Crystal; Space group; Case; Functional; Result; measured
KC; Immm, orthorhombic; -; LDA; atomic volume 24 Å3/atom; KC (C2/m): volume = 32.07 Å³/atom (diffraction)
Pd2GeSi; Pmn2_1, orthorhombic; +1.5% biaxial strain in the (001) plane; PBE; atomic volume 16 Å3/atom; -
Ti2SrBaO6; Amm2, orthorhombic; -; r2SCAN; formation energy -3.4 eV/atom; -
ZrHfAl4C5; R3m, rhombohedral; -1.6% biaxial strain in the (0001) plane; PBE; "unit-cell parameter a 3.287 Å; c-axis length 41.34 Å; mass density 5.635 g/cm3; average distance from each atom to its closest neighbor 2.073 Å; minimum first-shell distance around Al 1.927 Å; maximum first-shell bond length around aluminum 2.213 Å"; -